Calculated properties

Task: estimate the PBEsol result for AlBAs2 in R3m (-0.75% biaxial strain in the (0001) plane).
Answer: theoretical band gap 0.2 eV

Q: What does WC give for CaBe$_2$As$_2$ in P-3m1, No. 164?
A: The theoretical band gap is 0.6 eV.

Q: What does PBEsol give for beta-cristobalite silicon dioxide in I-42d, No. 122 (under uniaxial strain of +2% in the [001] direction)?
A: The theoretical band gap is 5.7 eV.
Measurements on unstrained SiO2 (P3221) find an optical gap of 9.65 eV (low-loss EELS onset).

Task: estimate the r²SCAN+D3(BJ) result for cubic potassium bismuthide (cell parameters taken from K$_3$Sb).
Answer: theoretical band gap 0.9 eV

Q: What does r2SCAN give for In$_2$GaP$_2$As in I-4m2, No. 119?
A: The theoretical band gap is 0.9 eV.

Q: What does mBJ give for zinc-blende ZnS?
A: The theoretical band gap is 3.8 eV.
Experiment gives it a band gap of 3.7 eV (295 K, optical transmission).

Q: What does r2SCAN give for alane in R-3c, No. 167 ((10-10) plane strained biaxially by +2%, remaining dimensions unchanged)?
A: The theoretical band gap is 2.7 eV.
As measured, unstrained AlH3 (R-3c) has an optical gap of 3.72 eV (powder, UV-vis diffuse reflectance absorption edge).

Task: estimate the GW (G₀W₀@PBE) result for w-boron nitride in P6$_3$mc, No. 186 (pressure: 9 GPa).
Answer: theoretical band gap 6.7 eV
In the lab, BN (h-BN, P63/mmc) at ambient pressure shows a band gap of 5.9 eV (approximate).

Q: What does PBE give for cubic aluminum antimonide (pressure: 4 GPa)?
A: The theoretical band gap is 1.2 eV.
When AlSb (zincblende, F-43m) at ambient pressure is measured, the band gap is 1.6 eV (0 K).

Task: estimate the HSE06@PBE result for chalcopyrite lithium aluminum telluride.
Answer: theoretical band gap 3.0 eV

Task: estimate the HSE06@PBE result for berndtite (tin(IV) sulfide) in P-3m1, No. 164 ((0001) in-plane biaxial strain of +0.75%).
Answer: theoretical band gap 1.9 eV
In the lab, unstrained SnS2 (P-3m1) shows a band gap of 2.2 eV (298 K, direct).

Task: estimate the PBE result for lithium iodide in Cmcm, No. 63.
Answer: theoretical band gap 4.0 eV
In the lab, LiI (NaCl structure, Fm-3m) shows a band gap of 6.1 eV.